Experiment gives ScB2 (P6/mmm) a Young's modulus of 480 GPa (experiment quoted from Levchenko et al.). DFT (PBEsol) predicts that AlB2-type ScB2 [P6/mmm] has a density of states within about 0.2 eV of the Fermi level of 0.306 states/eV per atom, a mean Fermi velocity of 6.087 10⁵ m/s, a shear modulus (Hill average) of 204.5 GPa, a Young's modulus (Hill average) of 457.8 GPa, an elastic constant C11 of 516.2 GPa and an elastic constant C12 of 48.36 GPa.
PET-OMat-S (machine-learned potential) gives BH₃ [Pm3̄m] a formation energy of 0.39 eV per atom.
RPBE gives Be₂C [Fm3̄m] a theoretical smallest direct gap of 4.117 eV.
DFT-LDA gives K4CdSb2 [R-3m] a hole mass (harmonic mean over directions) of 1.431 m_e, a shear modulus (Hill average) of 6.41 GPa, a Young's modulus (Hill average) of 16.76 GPa, an elastic constant C11 of 26.11 GPa and an elastic constant C12 of 8.40 GPa.
DFT (PBEsol) predicts that hexagonal La2O2S [P-3m1] (at 4 GPa) has a hole mass (harmonic mean over directions) of 1.564 m_e, a shear modulus (Hill average) of 57.05 GPa, a Young's modulus (Hill average) of 148.7 GPa, an elastic constant C11 of 197.3 GPa and an elastic constant C12 of 100.7 GPa.
optB88-vdW gives TiC [Fm-3m] (on the lattice of ZrC) a density of states within about 0.2 eV of the Fermi level of 0.180 states/eV per atom and a mean Fermi velocity of 5.178 10⁵ m/s.
DFT (PBEsol) predicts that NaInSe₂ [R3̄m] (+3.6% biaxial strain in the (0001) plane) has a bulk modulus of 33 GPa.
DFT (PBEsol) gives Ni₃CdP [Pm3̄m] a volume of 14.1 Å³ per atom.
DFT (r2SCAN) predicts that TiSiC₂ [P4̄m2] (on the lattice of GeSiC2) (remark: doubtful) has an electron effective mass of 0.52 electron masses.
Experiment gives InSb (zincblende, F-43m) a bulk modulus of 47 GPa. DFT (PBEsol) gives B1 InSb a bulk modulus of 57 GPa.
PET-OMAD-S (machine-learned potential) predicts that Pt₇Li [Fm3̄m] has a formation energy of -0.25 eV per atom.
DFT (PBEsol) predicts that TiNbCAs [P4/mmm] has an elastic Debye temperature of 550.2 K.
In experiments on unstrained Re (P63/mmc), the resistivity is 18.6 μΩ cm (273 K). DFT (r2SCAN) gives hcp Re (+1.2% biaxial strain in the (0001) plane) a phonon-limited resistivity at 300 K of 20.2 μΩ cm.
Experiment gives unstrained ZnTe (zincblende, F-43m) a hole mass of 0.6 m_e. DFT-LDA predicts that ZnTe [F-43m] (+1% biaxial strain in the (001) plane, other dimensions held) has a hole mass (harmonic mean over directions) of 0.174 m_e, an energy relative to the unstrained cell of 2.002 meV/atom and a mean in-plane stress, positive in tension of 1.168 GPa.
DFT (r2SCAN) predicts that TiS [P6̄m2] has a mean Fermi velocity of 2.521 10⁵ m/s.
Experimentally, TaIr3 (Pm-3m) has a volume of 14.70 Å³/atom (diffraction). DFT (PBEsol) gives L12 TaIr3 [Pm-3m] a volume of 14.7 Å³ per atom.
PET-MAD-S 1.6 (machine-learned potential) gives cubic Mg₂Sn (+1.5% biaxial strain in the (001) plane) a lowest optical phonon at the zone centre (negative if imaginary) of 179.6 cm⁻¹.
DFT (PBEsol) predicts that Cr3Si-type Nb₃Sb (remark: doubtful) has a density of states within about 0.2 eV of the Fermi level of 0.467 states/eV per atom.
DFT (PBEsol) gives B2 LuAu [Pm3̄m] (+3% biaxial strain in the (001) plane, other dimensions held) (remark: without LO-TO splitting) a highest zone-center phonon of 73 cm⁻¹.
Experiment gives YTiGe (P4/nmm) a volume of 20.85 Å³/atom (diffraction). DFT-LDA predicts that YTiGe [P4/nmm] has a volume of 19.7 Å³ per atom.
DFT (PBEsol) predicts that ZrHg₃ [Pm3̄m] has a density of states within about 0.2 eV of the Fermi level of 0.830 states/eV per atom, a mean Fermi velocity of 4.022 10⁵ m/s, a shear modulus (Hill average) of 32.67 GPa, a Young's modulus (Hill average) of 88.61 GPa, an elastic constant C11 of 125.4 GPa and an elastic constant C12 of 91.34 GPa.
As measured, Sn (Fd-3m) has a volume of 34.19 Å³/atom (diffraction). DFT (PBE) predicts that alpha-Sn [Fd-3m] has a volume of 36.9 Å³ per atom.
DFT (PBEsol) gives Ca₂NCl [R3̄m] (remark: without LO-TO splitting) a highest zone-center phonon of 432 cm⁻¹.
When unstrained GaAs (F-43m) is measured, the band gap is 1.43 eV (bulk). GW (G₀W₀@PBE) gives GaAs (+2.4% uniaxial strain along [110]) a theoretical band gap of 0.91 eV.